1. Ga5AlP2As4 (R3), +3.6% strain along [1-100], no Poisson relaxation: SevenNet-0 (machine-learned potential) lowest optical phonon at the zone centre (negative if imaginary) 75.36 cm⁻¹
2. SnSi7 (R3): GGA-PBEsol volume 19.3 Å³ per atom
3. K2CuAuO4 (Amm2), fixed Rb2CuAuO4 cell: GGA-PBEsol (remark: without LO-TO splitting) highest zone-center phonon frequency 621 cm⁻¹
4. Rb2HgSe (Fm-3m): WC calculated band gap 1.88 eV
5. Zr3C2N (P-3m1): optB86b-vdW density of states within about 0.2 eV of the Fermi level 0.183 states/eV per atom
6. Sc2InGaN4 (Cmmm): r²SCAN formation energy -1.05 eV per atom
7. Hf2LiGa (Fm-3m), fixed Hf2CuGa cell: r²SCAN resistivity at 300 K 25.9 μΩ cm
8. Sr2AuAs (Fm-3m), fixed Ba2AuAs cell: WC lowest optical phonon at the zone centre (negative if imaginary) 50.67 cm⁻¹
9. Sc2SiGeTe6 (R3): r2SCAN+D3(BJ) lowest optical phonon at the zone centre (negative if imaginary) 61.02 cm⁻¹
10. K2GeBr4 (C2/m), under biaxial strain of -0.5% in the (001) plane: GGA-PBEsol energy relative to the unstrained cell 0.147 meV/atom, mean in-plane stress, positive in tension -0.154 GPa
11. CsRbNa4Cu2S4 (Cmmm): r2SCAN+D4 (remark: doubtful: it includes the strain energy of another functional's geometry) formation energy -1.08 eV per atom
12. antiperovskite Ti3InC (Pm-3m): LDA density of states within about 0.4 eV of the Fermi level 0.697 states/eV per atom
13. Cu3Ni (R-3m): EAM (force field) (remark: without LO-TO splitting) highest zone-center phonon frequency 257 cm⁻¹
14. CdZn2Se2Te (Cmc21): PET-OMAD-S+D3(BJ) (machine-learned potential) volume 25.0 Å³ per atom
15. MgBi2O6 (C2/m): HSE calculated smallest direct gap 1.654 eV [experiment: MgBi2O6 (trirutile, P42/mnm): band gap 1.66 eV (powder, UV-Vis diffuse reflectance)]
16. rutile chromium dioxide (P42/mnm): MACE-MPA-0 (machine-learned potential) (remark: not the ground state) volume 10.1 Å³ per atom [experiment: volume 9.50 Å³/atom (diffraction)]
17. CuAu-ordered copper indium sulfide, under biaxial strain of +1.5% in the (110) plane: GGA-PBEsol lowest optical phonon at the zone centre (negative if imaginary) 65.56 cm⁻¹
18. Zr5MoN6 (P-3m1): HISS calculated band gap 0.00 eV
19. InAl2AsSb2 (P3m1): evGW0@r2SCAN calculated smallest direct gap 0.654 eV
20. CsNa2As (Fm-3m): PBE0 calculated smallest direct gap 1.802 eV
21. CaPdTe (I41md): rSCAN (remark: doubtful: it includes the strain energy of another functional's geometry) formation energy -1.12 eV per atom
22. InGa3P3As (R3m), on the lattice of InGa3P3Sb: GGA-PBEsol lowest optical phonon at the zone centre (negative if imaginary) 50.33 cm⁻¹
23. CaHgF4 (P4/mmm): SevenNet-0 (machine-learned potential) formation energy -2.63 eV per atom
24. LaCo2B2 (I4/mmm), under biaxial strain of -2% in the (001) plane: MACE-MPA-0 (machine-learned potential) lowest optical phonon at the zone centre (negative if imaginary) 128.1 cm⁻¹
25. YZrB4 (P6/mmm), m/n superlattice, m = 2, n = 2: r2SCAN+rVV10 formation energy -0.88 eV per atom
26. Fe2PtPd (P4/mmm), under biaxial strain of +0.8% in the (001) plane: TPSS density of states within about 0.2 eV of the Fermi level 0.698 states/eV per atom, mean Fermi velocity 4.283 10⁵ m/s, spin polarisation near the Fermi level -54.81 %, largest spin moment on one atom 3.007 μB
27. NaBeAs (P-6m2): MACE-MPA-0 (machine-learned potential) shear modulus (Hill average) 31.14 GPa, Young's modulus (Hill average) 76.17 GPa, elastic constant C11 136.7 GPa, elastic constant C12 31.62 GPa, elastic constant C13 8.65 GPa, elastic constant C33 70.50 GPa
28. CsNaPbF6 (P312): r²SCAN lattice constant a 5.920 Å, lattice constant c 6.332 Å, density 4.122 g/cm³, mean distance to the nearest neighbour 2.208 Å
29. ZrNbWN3 (P-3m1): GGA-PBEsol bulk modulus 324 GPa
30. ZnSnSe (P3m1): GGA-PBEsol formation energy -0.21 eV per atom
31. GeSi3 (P-6m2), under biaxial strain of -2% in the (0001) plane: SCAN calculated band gap 0.56 eV
32. PdPt5Ag2 (Immm), uniaxial strain ∥ [001]: -0.8%: GGA-PBEsol volume 15.2 Å³ per atom